KPO2F2 (Pnma): calculated and measured properties

Volume: lab: 15.87 Å³/atom (diffraction) | calculated: PBE0 16.48 Å³/atom; r2SCAN+rVV10 14.68 Å³/atom; DFT-r2SCAN 15.41 Å³/atom
Highest zone-center phonon (calculated without LO-TO splitting): lab: 1340 cm⁻¹ (infrared spectrum) | calculated: DFT-r2SCAN 1323 cm⁻¹